Simulation summary

According to vdW-DF-cx, cubic Co1 Ti1 in Pm3̄m has a volume per atom of 13 Å3/atom.
According to PET-OMat-S (machine-learned potential), tetragonal Al3 Pt1 in P4/mmm has a volume per atom of 16 Å3/atom.
At the DFT (PBE) level, orthorhombic ordered Ta₀.₅Nb₀.₅N in Ama2 shows a volume per atom of 11 Å3/atom.
At the SevenNet-0 (machine-learned potential) level, tetragonal Co5 Nb2 Ni1 Ti2 in P4/mmm (-1.5% uniaxial deformation along [110]) shows a volume per atom of 13 Å3/atom.
At the SevenNet-l3i5 (machine-learned potential) level, tetragonal Ca1 O3 Ta1 in I4/mcm shows a volume per atom of 13 Å3/atom.
When HMnO2 (Pnma) is measured, the volume is 8.72 Å³/atom (diffraction). According to SevenNet-0 (machine-learned potential), HMnO2 in Pmn21 (remark: not the ground state) has a volume per atom of 9 Å3/atom.
Measurements on unstrained CuGaO2 (R-3m) find a volume of 11.32 Å³/atom (diffraction). According to PET-OMAD-S (machine-learned potential), 2H delafossite CuGaO₂ ((0001)-plane biaxial strain: -0.5%) has a volume per atom of 11 Å3/atom.
At the PBE+D3 level, vacancy-ordered double perovskite Rb2SnBr6 in Fm-3m shows a volume per atom of 35 Å3/atom.
When unstrained CdO (Fm-3m) is measured, the volume is 12.94 Å³/atom (diffraction). According to PET-OMat-S (machine-learned potential), zinc-blende CdO ((001)-plane biaxial strain: -1.5%) has a volume per atom of 17 Å3/atom.
According to EAM (force field), orthorhombic ordered Zr₀.₅Ti₀.₅Cu in Amm2 (remark: doubtful: it relaxed to a cell whose proportions differ from the given one's by over 8%) has a volume per atom of 15 Å3/atom.
At the DFT (PBEsol) level, hexagonal Co6 Nb1 W1 in P6̄m2 shows a volume per atom of 11 Å3/atom.
In experiments on ZrN (Fm-3m), the volume is 11.99 Å³/atom (diffraction). At the DFT (PBE) level, ZrN in P63/mmc shows a volume per atom of 14 Å3/atom.
At the DFT (PBEsol) level, VZn2Ge in P4/mmm shows a volume per atom of 14 Å3/atom.
According to DFT (PBE), tetragonal C1 N1 Nb1 Ta1 in P4/mmm (+4.5% uniaxial deformation along [001]) has a volume per atom of 11 Å3/atom.
In experiments on MoAlB (Cmcm), the volume is 11.61 Å³/atom (diffraction). According to DFT (r2SCAN), MoAlB MAB phase has a volume per atom of 12 Å3/atom.
According to GFN1-xTB (tight binding), trigonal ordered In₀.₇₅Ga₀.₂₅N in P3m1 (+1.6% uniaxial deformation along [0001]) has a volume per atom of 16 Å3/atom.